Simulation summary

[PBE+D3] ordered K1.5Na1.5Cu3As2 [Cm, monoclinic], -2.25% isotropic strain within the (001) plane: computed VBM–CBM gap = 0.65 eV
[HSEsol] manganese telluride (MnTe) [P6_3/mmc, hexagonal], [11-20] axis strained uniaxially by +2% (remark: not the ground state): computed VBM–CBM gap = 0.00 eV [observed: MnTe (P63/mmc): band gap = 1.3 eV (roughly, an indirect gap, at liquid-helium temperature, on a bulk sample)]
[GFN1-xTB (tight binding)] ordered Sn0.2Si0.8C [P3m1, trigonal], [1-100] axis strained uniaxially by -2%: reciprocal of the direction-averaged inverse hole effective mass = 1.111 m₀, energy relative to the unstrained structure = 5.128 meV per atom, σ (uniaxial, tension positive) = -7.065 GPa
[optB88-vdW] L12 Pt3Pb [Pm-3m, cubic]: density of states within about 0.2 eV of the Fermi energy = 0.290 states/eV per atom, average band velocity magnitude at EF = 2.912 10⁵ m/s, isotropic shear modulus μ (Hill approximation) = 45.65 GPa, Young's modulus (Voigt–Reuss–Hill average) = 126.1 GPa, elastic modulus C11 = 215.3 GPa, elastic modulus C12 = 156.3 GPa
[PBEsol] Br4 In1 Rb1 [P2_1/c, monoclinic]: computed Eg (direct) = 1.960 eV
[GFN1-xTB (tight binding)] silicon (Si) [C2/m, monoclinic]: transverse wave speed cT in a polycrystalline solid = 4.413 km s⁻¹, elastic Debye temperature θD = 515.1 K [observed: Si (diamond, Fd-3m): transverse speed of sound = 5845 m/s (298 K); Si (phase not stated): Debye temperature = 647 K (elastic-limit (low-temperature) value, semiconducting phase)]
[PBEsol] ordered Sn0.3125Ge0.3125Si0.375 [Cm, monoclinic]: ΔEf = 0.13 eV/atom
[MACE-MPA-0 (machine-learned potential)] As4 Ga8 N1 P3 [R3m, rhombohedral]: isotropic shear modulus μ (Hill approximation) = 36.68 GPa, Young's modulus (Voigt–Reuss–Hill average) = 94.36 GPa, elastic modulus C11 = 129.5 GPa, elastic modulus C12 = 48.49 GPa, elastic modulus C13 = 41.83 GPa, elastic modulus C33 = 138.9 GPa
[LAK] β-SnSe [Cmcm], +1.5% biaxial strain in the (010) plane: reciprocal of the direction-averaged inverse hole effective mass = 0.134 m₀ [observed: unstrained SnSe (orthorhombic, distorted NaCl, Pnma): hole mass = 0.15 m_e]
[PBE] In2Ga3Al3N8 [Pm] (remark: doubtful: the differences between the cells may be largely numerical noise or rounding): reciprocal of the direction-averaged inverse hole effective mass = 0.580 m₀
[MACE-MPA-0 (machine-learned potential)] ordered Ta0.25Nb1.75CN [C2, monoclinic]: atomic volume = 11.3 Å³/atom
[PET-MAD-S 1.6 (machine-learned potential)] ordered Sn0.5Ge0.5O2 [P2_1/c, monoclinic], -1.6% isotropic strain within the (001) plane: lowest Γ-point phonon frequency excluding acoustic modes (imaginary reported as negative) = 61.98 cm⁻¹